Simulation summary

orthorhombic HfO2 (Pmn21, no. 31), applied [100]–[010] shear of +2.25% by PBEsol (remark: without LO-TO splitting) -> highest-frequency Γ mode without LO–TO splitting 681 cm^-1; vs lab value: unstrained HfO2 (P21/c): highest zone-centre phonon = 773 cm⁻¹ (Raman scattering)
Sc3TiIr4 (P4/mmm) by MACE-MPA-0 (machine-learned potential) (remark: doubtful: it relaxed to a cell whose proportions differ from the given one's by over 8%) -> elastic constant C44 78.23 GPa, VRH Poisson's ratio 0.360, aggregate compressional wave velocity VP 4.442 km s⁻¹, transverse elastic wave velocity in the polycrystal 2.078 km s⁻¹, θD from the mean sound velocity 274.2 K
tetragonal Sr2SiO4 (I4/mmm, no. 139) by LDA (remark: doubtful: it includes the strain energy of another functional's geometry) -> formation energy -3.35 eV per atom; vs lab value: Sr2SiO4 (phase not stated): formation enthalpy = -2304.5 kJ/mol (298 K)
IrRh3 (P-6m2) by HSE06 -> computed E_gap 0.00 eV
rhombohedral ZnB2GeO6 (R-3, no. 148) by HSE06 -> mass density 4.840 g/cm³, nearest-neighbor distance averaged over all atoms 1.501 Å, cell parameter a 4.583 Å, cell length c 14.47 Å, mean distance between the zinc site and the 6 closest atoms 2.137 Å
orthorhombic YGe3 (Cmcm, no. 63), ε_[010] = -2%, uniaxial by r2SCAN -> average volume per atom 20.5 Å^3/atom
B2Sc3N5 (R3m) by MACE-MPA-0 (machine-learned potential) -> lowest zone-center optical phonon frequency (negative if imaginary) -213.8 cm^-1
orthorhombic AlSbO4 (Cmmm, no. 65) by HSE06 -> cell parameter a 6.276 Å, cell length b 6.455 Å, cell length c 3.006 Å, mass density 5.802 g/cm³, nearest-neighbor distance averaged over all atoms 1.927 Å, mean separation ⟨d⟩ between antimony and its 6 closest neighbors 1.971 Å